Simulation summary

[GGA-PBEsol] CoNiGeSi (P4mm): volume = 11.8 Å³ per atom
[PBE+D3(BJ)] GaAlO3 (R3m, No. 160), -3% uniaxial deformation along [1-100]: lattice constant a = 2.960 Å, lattice constant c = 20.08 Å, density = 4.632 g/cm³, mean distance to the nearest neighbour = 1.842 Å, shortest distance from Ga to its first shell of neighbours = 1.831 Å, longest distance from Ga to its first shell of neighbours = 1.840 Å
[GGA-PBE] Sc4AlN5 (R-3m, No. 166), -1.5% uniaxial deformation along [11-20]: calculated smallest direct gap = 1.190 eV
[r²SCAN+rVV10] GeSb2Se4 (R3m, No. 160): formation energy = -0.23 eV per atom
[HSE06@PBE] ZnIn2S4 (I-4, No. 82): calculated band gap = 2.57 eV; vs expt.: ZnIn2S4 (P63mc): band gap 2.46 eV (powder, diffuse reflectance)
[HSE06@PBE] Cd3HgTe4 (Pm, No. 6), under uniaxial strain of +3% in the [010] direction, other dimensions fixed: calculated band gap = 0.74 eV; vs expt.: Cd0.75Hg0.25Te (alloy, F-43m): optical gap 1.15 eV (film, electrodeposited as x = 0.72, annealed at 300 C with Hg loss, optical absorption)
[r²SCAN+rVV10] Zr4ZnGeC2 (P-6m2) (remark: doubtful: it includes the strain energy of another functional's geometry): formation energy = -0.79 eV per atom
[PET-OMAD-S+D3(BJ) (machine-learned potential)] Y2GaInN4 (Cm, No. 8) (remark: without LO-TO splitting): highest zone-center phonon = 609 cm⁻¹
[PBE+D3(BJ)] 1T-PtSe2 (P-3m1, No. 164), ε_biax = -3% in the (0001) plane: lattice constant a = 3.659 Å, lattice constant c = 5.046 Å, density = 10.02 g/cm³, mean distance to the nearest neighbour = 2.504 Å, shortest distance from Se to its first shell of neighbours = 2.504 Å, longest distance from Se to its first shell of neighbours = 2.504 Å; vs expt.: unstrained PtSe2 (Cd(OH)2 type, P-3m1): a = 3.728, c = 5.081 Å (293 K, X-ray powder diffraction); unstrained PtSe2 (P-3m1): density 9.53 g/cm³
[r²SCAN] AgFe4V3O12 (C2/m): largest spin moment on one atom = 4.030 μB
[PET-OMAD-S (machine-learned potential)] TiO2 (P42/nmc): volume = 9.6 Å³ per atom; vs expt.: TiO2 (P42/mnm): volume 10.38 Å³/atom (diffraction)
[SevenNet-0 (machine-learned potential)] MgZn2O3 (Cm, No. 8): formation energy = -1.86 eV per atom
[GGA-PBEsol] WMoO6 (Cmmm, No. 65) (remark: doubtful: the gap is so narrow that the bands may be inverted): electron effective mass = 0.22 electron masses
[AM05+SOC] zinc-blende HgTe: calculated band gap = 0.00 eV; vs expt.: band gap 0 eV (a semimetal, at an unstated temperature)
[GGA-PBE] HfW2N3 (P2/m, No. 10), at a pressure of 10 GPa: longest distance from Hf to its first shell of neighbours = 2.225 Å, change in volume = -2.983 %
[LDA (VWN)] TaN (P-62m): density of states within about 0.2 eV of the Fermi level = 0.098 states/eV per atom
[GGA-PBEsol] Si4GeSn3 (Cm, No. 8), ε_biax = -4.5% in the (001) plane: volume = 24.0 Å³ per atom
[r²SCAN] LiNbO3-type MnTiO3, at a pressure of 4 GPa (remark: doubtful): hole mass (harmonic mean over directions) = 4.524 m_e
[SevenNet-l3i5 (machine-learned potential)] orthorhombic perovskite LaMnO3, ε_biax = -1.6% in the (001) plane: energy relative to the unstrained cell = 3.704 meV/atom, mean in-plane stress, positive in tension = -2.915 GPa
[GGA-PBEsol] VO2 (Pnma, No. 62): magnetic moment = 0.33 μB per atom
[GGA-PBEsol] NaLi2CuMoSe4 (P-42m, No. 111) (remark: not the ground state): largest spin moment on one atom = 1.277 μB
[LDA] MnGa2Se4 (I-42m, No. 121), ε_biax = -2.4% in the (001) plane: magnetic moment = 0.00 μB per atom
[BLYP] wurtzite CdSe (P6_3mc, No. 186): elastic constant C33 = 70.13 GPa, elastic constant C44 = 11.97 GPa, Poisson's ratio (Hill average) = 0.337, longitudinal speed of sound in a polycrystal = 3.421 km/s, transverse speed of sound in a polycrystal = 1.698 km/s, elastic Debye temperature = 179.4 K; vs expt.: C33 84.51 GPa (wurtzite, single crystal, 298 K, adiabatic), C44 13.15 GPa (single crystal, 300 K), Poisson's ratio 0.38 (polycrystal, 295 K, from pulse-echo speeds of sound), longitudinal speed of sound 3.86 km/s (300 K), transverse speed of sound 1.54 km/s (single crystal, 300 K, piezoelectrically active shear mode), Debye temperature 181 K
[rSCAN] hexagonal WSi2 (P6_222, No. 180), ε_biax = -3.6% in the (0001) plane: calculated smallest direct gap = 0.719 eV